{"formula": "ScVGe(001) surface", "sg": "P4/nmm", "xc": "r²SCAN", "r2SCAN E_ads(CH4, molecular) [eV]": -0.14}
{"formula": "Ru9Rh6PdAu8(0001) surface", "sg": "P31m", "xc": "r²SCAN", "DFT-r2SCAN adsorption energy of atomic hydrogen [eV]": 0.39, "ΔE_OOH* (r2SCAN) [eV]": 4.64, "r2SCAN adsorption energy of H relative to that of OOH [eV]": -4.25}
{"formula": "CsY2Te3", "sg": "P-6m2", "case": "(0001) surface", "xc": "r2SCAN+rVV10", "work function [eV]": 1.79}
{"formula": "PdPt5", "sg": "P-3m1", "xc": "r²SCAN", "E_form [eV per atom]": 0.00}
{"formula": "Li3MgNbO5", "sg": "P-1", "xc": "HSE06", "computed smallest direct band-gap energy E_g,dir [eV]": 5.59, "computed band gap with SOC [eV]": 5.44}
{"formula": "SrMgB2O5", "sg": "P21/c", "xc": "a hybrid's calculation of manganese's light (HSE06 ΔSCF on r2SCAN+U's structure, scaled to measurement)", "Mn²⁺ emission energy [eV]": 1.44}
{"formula": "CoNi2CuGa6(01-12) surface", "sg": "P3m1", "xc": "r²SCAN", "remark": "on the second side of (01−12), O next to Ga, H to Co and Ni", "r2SCAN dissociative adsorption energy of H2O (adjacent fragments) [eV]": -0.66}
{"formula": "Cu2ZnSnS4", "sg": "I-4", "xc": "HSE06", "computed band gap [eV]": 1.31}
{"formula": "AuTi3N2", "sg": "P63/mmc", "xc": "r²SCAN", "ρ_calc [g/cm3]": 8.44, "E_compound − E_competing phases [meV per atom]": 45, "cohesive energy [eV per atom]": 5.95, "total density of states (TDOS) at E_F [per eV per atom]": 0.63}
{"formula": "La12UIr5O36", "sg": "P-1", "xc": "r²SCAN", "largest local moment [Bohr magnetons]": 1.12, "magnetization [T]": 0.04, "min(E_non-FM) − E_FM [meV per magnetic atom]": -15}
{"formula": "Ba3PdV4(PO4)8", "sg": "P1", "xc": "r2SCAN+U", "remark": "the magnetic order is undecided", "largest local moment [Bohr magnetons]": 0.84, "magnetization [T]": 0.07, "min(E_non-FM) − E_FM [meV per magnetic atom]": 0.0}
{"formula": "Hf2Mo3N6(0001) surface", "sg": "P63/mcm", "xc": "r²SCAN", "work function [eV]": 3.66}
{"formula": "CuAlGe2N4(110) surface", "sg": "Pc", "xc": "r²SCAN", "remark": "may be polar", "γ_surf [J/m^2]": 1.81}
{"formula": "Y3Zr3AuBi2", "sg": "P-62m", "xc": "r²SCAN", "ρ_calc [g/cm3]": 8.14, "E_compound − E_competing phases [meV per atom]": 116, "cohesive energy [eV per atom]": 4.76, "total density of states (TDOS) at E_F [per eV per atom]": 0.81}
{"formula": "La3FeO6", "sg": "Cmc21", "xc": "HSE06", "E_form [eV per atom]": -3.14}
{"formula": "Hf12PbGe4C6Bi", "sg": "P-6", "xc": "LDA", "computed band gap [eV]": 0.00}
{"formula": "YThSi2", "sg": "C2/c", "case": "(001) surface", "xc": "RPBE", "ΔE_H (RPBE) [eV]": -0.51, "ΔE_NH2* (RPBE) [eV]": -1.25, "ΔE(*H) − ΔE(*NH2) (GGA-RPBE) [eV]": 0.73}
{"formula": "ZrNi4Zn", "sg": "F-43m", "xc": "r²SCAN", "rigidity modulus [GPa]": 78, "Young modulus [GPa]": 205}
{"formula": "Ag2AlTe3(110) surface", "sg": "Cc", "xc": "r²SCAN", "γ_surf [J/m^2]": 0.25}
{"formula": "Ti2TaPbC2Sb", "sg": "P21/m", "xc": "r²SCAN", "E_form [eV per atom]": -0.67}
{"formula": "NaSrSmO3(105) surface", "sg": "Imm2", "xc": "r²SCAN", "remark": "may be polar", "γ_surf [J/m^2]": 0.81}
{"formula": "Ce3Pd2O8", "sg": "I4/mmm", "xc": "r²SCAN", "average volume per atom [Å^3/atom]": 13.2}
{"formula": "Li3Ti7Ir7Cu3Ga3Sb4(01-12) surface", "sg": "R3", "xc": "r²SCAN", "remark": "may be polar", "γ_surf [J/m^2]": 1.71}
{"formula": "C15 HfW2", "sg": "Fd-3m", "case": "(311) surface", "xc": "PBEsol", "work function [eV]": 4.13}
{"formula": "ordered Mg0.8Zn0.2Se", "sg": "I-4", "xc": "r2SCAN+rVV10", "magnetization M [μB per atom]": 0.00}
{"formula": "SnO(SO4)", "sg": "Pnma", "xc": "HSE06", "magnetization M [μB per atom]": 0.00}
{"formula": "InGa3Se5", "sg": "P3m1", "xc": "HSE06", "computed smallest direct band-gap energy E_g,dir [eV]": 1.35, "computed band gap with SOC [eV]": 1.25}
{"formula": "CsBa2CaGe4", "sg": "Pmmn", "xc": "r²SCAN", "E_form [eV per atom]": -0.56}
{"formula": "KSr7Ir4Ta4O24", "sg": "P1", "xc": "r²SCAN", "computed band gap [eV]": 0.00}
{"formula": "GdTeBr", "sg": "Pnma", "xc": "r2SCAN+rVV10", "E_form [eV per atom]": -1.82}
{"formula": "TiO2", "sg": "Fmm2", "xc": "r²SCAN", "ρ_calc [g/cm3]": 3.72, "E_compound − E_competing phases [meV per atom]": 22, "cohesive energy [eV per atom]": 6.76, "measured": "TiO2 (phase not stated): cohesive energy 456 kcal/mol, or 6.59 eV per atom (total bonding energy per mole of formula units); TiO2 (α): density 4.14 g/cm³"}
{"formula": "IrCu2Zn", "sg": "R3m", "xc": "r²SCAN", "average volume per atom [Å^3/atom]": 12.9}